DFT results

Task: estimate the r²SCAN result for Zr2Ti2Hf3Si5 (#5) (pressure: 1.5 GPa).
Answer: d_max from Si to its first coordination shell 3.618 Å and ΔV/V0 -1.159 %

Task: estimate the vdW-DF-C09 result for Co2PtNiSi4 (#6) (under biaxial strain of +2% in the (010) plane).
Answer: average DOS within approximately ±0.2 eV of the Fermi level 0.346 states/eV per atom, energy relative to the unstrained structure 4.656 meV atom⁻¹ and average in-plane normal stress (+ tensile, − compressive) 2.800 GPa

Q: What does GW (G₀W₀@PBE) give for AlBN2 (P3m1) (at 8 GPa)?
A: The computed minimum direct band gap is 6.767 eV.

Task: estimate the WC result for rhombohedral YOF (R-3m before relaxation) (remark: doubtful: it includes the strain energy of another functional's geometry).
Answer: heat of formation -3.96 eV/atom
Experimentally, it has a formation enthalpy of -1235 kJ/mol, or -4.266 eV/atom (powder, 298 K, oxide melt drop solution calorimetry).

Q: What does r²SCAN give for HfWC2 (P3m1) (remark: doubtful: it includes the strain energy of another functional's geometry)?
A: The heat of formation is -0.10 eV/atom.

Task: estimate the mBJ result for GaIn4N5 (R3m).
Answer: me* 0.09 m_0

Task: estimate the PBEsol result for LiGdO2 (I41/amd).
Answer: D_calc 6.143 g/cm³, mean nearest-neighbor separation 2.255 Å, lattice parameter a 4.463 Å, lattice parameter c 10.65 Å and average nearest-neighbor distance at the 6-coordinate Gd site 2.283 Å

Q: What does PBEsol give for Ti4HgPbC2 (#187) (under biaxial strain of -1% in the (11-20) plane)?
A: The average DOS within approximately ±0.2 eV of the Fermi level is 0.406 states/eV per atom, the energy relative to the unstrained structure is 2.782 meV atom⁻¹ and the average in-plane normal stress (+ tensile, − compressive) is -3.081 GPa.

Task: estimate the HSE06@PBE result for GeSiO4 (C2) (-0.8% biaxial strain in the (001) plane).
Answer: computed bandgap 6.46 eV

Task: estimate the PBE result for CdZnS2 (#46) (under biaxial strain of -3% in the (100) plane).
Answer: me* 0.15 m_0

Task: estimate the r²SCAN result for LiNbS3 (#161) (under biaxial strain of -4.5% in the (0001) plane).
Answer: V/N 18.4 Å3/atom

Q: What does LDA give for Pd3Au3Sn2 (#25) (under biaxial strain of -2.4% in the (001) plane)?
A: The average DOS within approximately ±0.2 eV of the Fermi level is 0.431 states/eV per atom.

Q: What does r²SCAN+rVV10 give for PbSiCSn (#160) (same cell size and shape as GeSiCSn)?
A: The average DOS within approximately ±0.2 eV of the Fermi level is 0.300 states/eV per atom and the Fermi velocity averaged over the Fermi surface is 9.688 10⁵ m/s.

Q: What does r²SCAN0 give for TiSi2O6 (#21) (under biaxial strain of -1% in the (001) plane)?
A: The computed bandgap is 6.95 eV.

Task: estimate the PBE0 result for TiGeSiO6 (P2) (-1.2% uniaxial strain along [001]).
Answer: computed minimum direct band gap 6.848 eV

Task: estimate the PBE0@PBE result for LiCdPO4 (Pnma).
Answer: computed bandgap 5.93 eV

Q: What does vdW-DF give for KLaZr2O6 (#123) (remark: doubtful: it includes the strain energy of another functional's geometry)?
A: The heat of formation is -3.42 eV/atom.

Task: estimate the PET-OMat-S (machine-learned potential) result for NiAgCu (P3m1).
Answer: VRH shear modulus G 48.94 GPa, polycrystalline Young's modulus (Hill) 131.0 GPa, C11 221.5 GPa, C12 104.4 GPa, C13 84.99 GPa and C33 225.7 GPa

Task: estimate the PBE result for Co5Ag6Cu (#156).
Answer: lattice parameter a 2.744 Å, lattice parameter c 26.89 Å, D_calc 9.520 g/cm³ and mean nearest-neighbor separation 2.627 Å

Q: What does LDA give for In3BN4 (#156)?
A: The lowest zone-center optical phonon frequency (negative if imaginary) is -272.2 cm-1.

Q: What does PBE give for rock-salt TiN (Fm-3m)?
A: The average DOS within approximately ±0.2 eV of the Fermi level is 0.426 states/eV per atom, the Fermi velocity averaged over the Fermi surface is 7.005 10⁵ m/s, the VRH shear modulus G is 185.1 GPa, the polycrystalline Young's modulus (Hill) is 454.1 GPa, the C11 is 577.1 GPa and the C12 is 127.3 GPa.
As measured, TiN (Fm-3m) has a shear modulus of 192 GPa (cubic), a Young's modulus of 440 GPa, a C11 of 625 GPa (cubic) and a C12 of 165 GPa (cubic).

Task: estimate the MACE-MPA-0+D3(BJ) (machine-learned potential) result for antimonselite (Sb2Se3) (under biaxial strain of -1.5% in the (100) plane).
Answer: V/N 27.0 Å3/atom
In experiments on unstrained Sb2Se3 (Pnma), the volume is 27.09 Å³/atom (diffraction).

Task: estimate the SevenNet-0 (machine-learned potential) result for RuRhAl (#47).
Answer: V/N 17.2 Å3/atom

Q: What does PBEsol+U give for Mg2HgZn2O5 (R3m) (remark: doubtful: the gap is so narrow that the bands may be crossed or inverted)?
A: The computed bandgap is 0.05 eV.